Formula & Space group & System & Functional & Remark & Result & measured \\
\hline
FeCr2O4 & Fd-3m & - & revPBE+D3 & D3 may have made this false & elastic stiffness coefficient c33 232 GPa; elastic stiffness coefficient c44 71.3 GPa; elastic stiffness coefficient c66 71.3 GPa & C44 117 GPa (chromite, spinel, single crystal, 298 K) \\
rhenium monosilicide (ReSi) & P213 & - & HSE06+D3 & - & unit-cell edge length a 4.702 Å & a = 4.775 Å (FeSi type) \\
2H-tungsten diselenide & - & - & r2SCAN meta-GGA & - & binding energy per atom relative to free atoms 4.95 eV per atom & cohesive energy 5.13 eV per atom (heats of formation) \\
wurtzite zinc oxide & P63mc & - & HSE06+D3 & - & Θ_D 409 K & Debye temperature 419.1 K (wurtzite, 298 K, from elastic constants, Hill average of single-crystal elastic constants, ultrasonic pulse) \\
scheelite-type calcium molybdate & I41/a & - & PBE+D3 & of the electrons alone, at long wavelengths & refractive index 1.99; optical anisotropy Δn 0.00646 & refractive index 1.974 (powellite, tetragonal, at 589 nm), size of the birefringence 0.011 (powellite, at 589 nm) \\
B1 barium oxide & - & using the r²SCAN-relaxed structure & r2SCAN0 & - & calculated energy gap 4.27 eV & band gap 3.9 eV \\
rhombohedral antimony & - & - & SCAN & - & isotropic shear modulus 31.4 GPa; E_iso 78.2 GPa; effective isotropic Poisson ratio 0.246; elastic stiffness coefficient c11 114 GPa; elastic stiffness coefficient c12 25.4 GPa; elastic stiffness coefficient c13 36.3 GPa & shear modulus 21 GPa (polycrystal), Young's modulus 77.9 GPa (as-cast), Poisson's ratio 0.33 (293 K), C11 101 GPa (trigonal, single crystal, 298 K), C12 30.9 GPa (single crystal, 298 K), C13 26.13 GPa (single crystal, 298 K) \\
Tm2ZnS4 & Pnma & - & revTPSS & - & formation energy -1.73 eV per atom & - \\
perovskite samarium chromite & - & - & HSEsol & - & atomic volume 10.9 Å^3/atom & SmCrO3 (Pm-3m): volume 11.50 Å³/atom (diffraction) \\
scheelite strontium tungstate & - & using the r²SCAN-relaxed structure & G0W0@PBE & - & calculated energy gap 6.84 eV & - \\
CsLu7S11 & Cmce & - & PBE0 & - & unit-cell edge length a 15.378 Å; lattice parameter b 13.421 Å; unit-cell edge length c 18.861 Å & a = 15.228, b = 13.357, c = 18.777 Å (293 K, diffraction, on the paper's own axes) \\
goslarite (ZnSO4·7H2O) & - & - & B3LYP & - & bulk elastic modulus 24 GPa & - \\